First-principles data

| crystal | symmetry | case | theory | remark | result | observed |
|---|---|---|---|---|---|---|
| Bi$_2$SbSe$_3$ | #156 | - | PBE+D3(BJ) | - | V/N 28.3 Å^3/atom | - |
| ordered Mg$_{0.375}$Zn$_{0.625}$O | #156 | (11$\bar{2}$0) in-plane biaxial strain of +1% | rigid-ion Morse (force field) | - | V/N 11.9 Å^3/atom | - |
| ordered AlP$_{0.4}$As$_{0.4}$Sb$_{0.2}$ | #119 | - | PET-OMAD-S+D3(BJ) (machine-learned potential) | - | lowest ω$_{opt}$(Γ) (< 0 if imaginary) 57.88 cm⁻¹ | - |
| zinc oxide (ZnO) | #166 | using the NiO cell parameters | LDA | - | calculated band gap 1.45 eV | unstrained ZnO (wurtzite, P63mc): band gap = 3.37 eV (bulk) |
| ScGaN2 | R3m | on the lattice of InGaN2 | PBE | without LO-TO splitting | ω$_{max}$(Γ) 582 cm⁻¹ | - |
| Y$_2$ZnSe$_4$ spinel | - | - | MACE-MPA-0 (machine-learned potential) | - | lowest ω$_{opt}$(Γ) (< 0 if imaginary) 48.23 cm⁻¹ | - |
| CsRb | P4/mmm | - | optB86b-vdW | - | calculated band gap 0.00 eV | - |
| SnSiC2 | P-4m2 | - | PBE | - | lowest ω$_{opt}$(Γ) (< 0 if imaginary) 237.3 cm⁻¹ | - |
| CoPt$_2$NiGe$_4$ | #6 | uniaxial strain ε = +1.6% along [100] | WC | - | near-Fermi-level density of states (DOS, window half-width ≈ 0.2 eV) 0.365 states/eV per atom | - |
| monoclinic GaAlO$_3$ | - | uniaxial strain ε = +3% along [010] | PBE | - | electron effective mass 0.30 m0 | - |
| Cu$_2$Ta$_2$P$_3$Cl$_3$ | #38 | - | LDA | - | near-Fermi-level density of states (DOS, window half-width ≈ 0.2 eV) 0.474 states/eV per atom | - |
| zinc-blende Si$_{0.5}$Ge$_{0.5}$ | - | - | LDA | - | compression modulus 86 GPa | - |
| In3GaSbAs3 | Pm | -0.75% biaxial strain in the (001) plane | PBE+D3 | - | V/N 29.0 Å^3/atom | - |
| Ru$_2$Rh | #15 | - | LDA | - | near-Fermi-level density of states (DOS, window half-width ≈ 0.2 eV) 0.928 states/eV per atom | - |
| rock-salt potassium hydride | - | - | PBE+D3(BJ) | - | V/N 21.6 Å^3/atom | volume = 23.15 Å³/atom (diffraction) |
| titanium monosilicide (TiSi) | #65 | uniaxial strain ε = -2.4% along [001] | PBE+rVV10L | without LO-TO splitting | ω$_{max}$(Γ) 374 cm⁻¹ | - |
| cassiterite (tin dioxide) | - | (110) in-plane biaxial strain of +1.2% | PET-MAD-S 1.6 (machine-learned potential) | - | V/N 12.3 Å^3/atom | unstrained SnO2 (P42/mnm): volume = 11.91 Å³/atom (diffraction) |
| Ta2Ni3P4 | Cmce | - | PBE | - | magnetic moment per atom 0.00 μB per atom | - |
| Ag$_2$H$_2$PCl | #38 | - | PBE+D3(BJ) | - | calculated density 5.200 g/cm³; ⟨d$_{NN}$⟩ 1.990 angstrom; unit-cell parameter a 3.553 angstrom; lattice parameter b 4.093 angstrom; lattice parameter c 12.48 angstrom; average distance from the Ag site to its first coordination shell 2.518 angstrom | - |
| ordered In$_{0.25}$Ga$_{0.5}$Al$_{0.25}$P | #6 | - | PBEsol | - | m$_h$* (harmonic average over directions) 0.239 m0 | - |
| γ-magnesium orthogermanate | - | (110) in-plane biaxial strain of -1% | PBEsol | - | lowest ω$_{opt}$(Γ) (< 0 if imaginary) 203.6 cm⁻¹; average high-frequency dielectric constant 3.364; directionally averaged long-wavelength refractive index 1.834 | unstrained Mg2GeO4 (spinel, Fd-3m): refractive index = 1.768 (at 589 nm) |
| NaH$_6$TeO$_6$F | #146 | uniaxial strain ε = -1.6% along [0001] | PBE | - | calculated minimum direct energy gap 3.783 eV | - |
| HfSSe | #12 | P = 1.5 GPa | PBE+D3(BJ) | - | V/N 22.1 Å^3/atom | - |
| ordered Mg$_{0.5}$Zn$_{0.5}$O | #187 | uniaxial strain ε = -0.8% along [0001] | PBEsol+D3(BJ) | - | calculated minimum direct energy gap 2.022 eV | Mg0.5Zn0.5O (alloy, P63mc): band gap = 4.5 eV (film) |
| hexagonal gallium nitride | - | P = 8 GPa | LDA | - | calculated band gap 2.23 eV | GaN (P63mc) at ambient pressure: band gap = 3.4 eV (bulk) |
| Rb$_5$AuSe$_3$ | #189 | - | PET-MAD-S 1.6 (machine-learned potential) | - | V/N 41.4 Å^3/atom | - |
| KLaSn$_2$Te$_6$ | #123 | - | PBEsol | - | calculated density 5.408 g/cm³; ⟨d$_{NN}$⟩ 3.108 angstrom; unit-cell parameter a 5.428 angstrom; lattice parameter c 12.31 angstrom; ⟨d⟩ from the Te site to its 2 NNs 3.013 angstrom | - |
| wurtzite boron nitride | - | (0001) in-plane biaxial strain of -2.25% | PET-OMat-S (machine-learned potential) | without LO-TO splitting | ω$_{max}$(Γ) 1149 cm⁻¹ | unstrained BN (hexagonal, AA' stacking, P63/mmc): highest zone-centre phonon = 1367 cm⁻¹ (infrared spectroscopy) |
| KLaO2 | R-3m | +3.6% biaxial strain in the (10-10) plane | HSE06@PBE | - | calculated minimum direct energy gap 5.285 eV | - |
| Zn8S7Se | Pm | +3% uniaxial strain along [010] | PET-MAD-S 1.6+D3(BJ) (machine-learned potential) | - | V/N 19.9 Å^3/atom | - |
| Co$_5$PdNi | #8 | (001) in-plane biaxial strain of +1% | PBE | - | V/N 11.7 Å^3/atom | - |
| MnCoP | #62 | - | PBE | - | near-Fermi-level density of states (DOS, window half-width ≈ 0.4 eV) 0.496 states/eV per atom; spin polarization near E$_F$ -20.41 %; maximum site-projected spin moment 2.738 Bohr magnetons | - |